orthorhombic BeSnPAs [I2_12_12_1, orthorhombic] by DFT-LDA => theoretical Eg (direct) 0.864 eV
orthorhombic TaRhPt [Imm2, orthorhombic] by AM05 => formation energy from the elements -0.61 eV atom⁻¹
Pb4Se2STe [Cm], +2% uniaxial strain along [001] by r²SCAN => E_strain 1.128 meV per atom, σ (uniaxial, tension positive) 0.571 GPa
AgCu2AsTe4 [I-42m], -0.8% biaxial strain in the (001) plane by HSE (remark: doubtful) => theoretical band gap 0.27 eV
trigonal RbAgZrF6 [P312, trigonal] by r²SCAN (remark: without LO-TO splitting) => maximum zone-center phonon frequency (no LO-TO splitting) 565 cm⁻¹
trigonal BeCdSSe [P3m1, trigonal] by r²SCAN => hole effective mass (harmonic mean over directions) 0.442 m_e
V-phase Sc2AlSi2 by r²SCAN (remark: doubtful) => electronic density of states near the Fermi level (within about 0.2 eV) 0.302 states/eV per atom
tetragonal Rb2CdF2Cl2 [I4/mmm, tetragonal] by WC => theoretical Eg (direct) 3.907 eV
trigonal Sr2CaO3 [P-3m1, trigonal], -0.5% biaxial strain in the (0001) plane by M06 => theoretical Eg (direct) 5.811 eV
cubic GeP2 [Pa-3, cubic], at 16 GPa by MACE-MPA-0 (machine-learned potential) (remark: without LO-TO splitting) => maximum zone-center phonon frequency (no LO-TO splitting) 519 cm⁻¹
monoclinic CaCd2Ga2N4 [Cm, monoclinic] by PET-OMat-S (machine-learned potential) (remark: without LO-TO splitting) => maximum zone-center phonon frequency (no LO-TO splitting) 651 cm⁻¹
L12 Ni3Sn, +1.6% uniaxial strain along [001] by HSE => theoretical band gap 0.00 eV; vs expt.: unstrained Ni3Sn (P63/mmc): band gap = 0 eV (a metal, no gap)
orthorhombic B3N2P [Imm2, orthorhombic], +3.6% biaxial strain in the (100) plane by HSE => theoretical band gap 1.12 eV
BeZn3S4 [P-43m], -0.8% uniaxial strain along [001] by GGA-PBEsol => theoretical Eg (direct) 2.761 eV
orthorhombic TbSc4 [Fmmm, orthorhombic] by PET-OMat-S (machine-learned potential) => incompressibility 47 GPa
Mg4SSe2Te [P-4m2], -1.6% uniaxial strain along [110] by r²SCAN => min. optical phonon freq. at Γ (imag. as negative) 53.19 cm⁻¹, average high-frequency dielectric constant 4.376, n_avg (long-wavelength limit, mean over directions) 2.092
Ir5Pt [Cmmm], +1% biaxial strain in the (001) plane by PET-MAD-S 1.6 (machine-learned potential) => volume 14.6 A^3/atom
lithium niobite (LiNbO2), +3% uniaxial strain along [11-20], other dimensions held by DFT-LDA => theoretical Eg (direct) 1.346 eV
orthorhombic Cs2Li4BiSb [Pmm2, orthorhombic] by PBEsol+D3(BJ)+SOC => formation energy from the elements -0.57 eV atom⁻¹
CuGeAsTe [R3m] by r2SCAN+D3(BJ)-ATM => electronic density of states near the Fermi level (within about 0.2 eV) 0.261 states/eV per atom, ⟨vF⟩ 4.468 10⁵ m/s
tetragonal Si5Sn [I-4m2, tetragonal] by PET-MAD-S 1.6 (machine-learned potential) => incompressibility 77 GPa
TaMo2Si6 [C222] by HSE => theoretical band gap 0.00 eV
tetragonal HfZrPt4Ni2 [I4/mmm, tetragonal] by PET-OMat-S (machine-learned potential) => volume 15.4 A^3/atom
orthorhombic ScNbB2 [Amm2, orthorhombic] by N12 => electronic density of states near the Fermi level (within about 0.2 eV) 0.649 states/eV per atom, ⟨vF⟩ 3.098 10⁵ m/s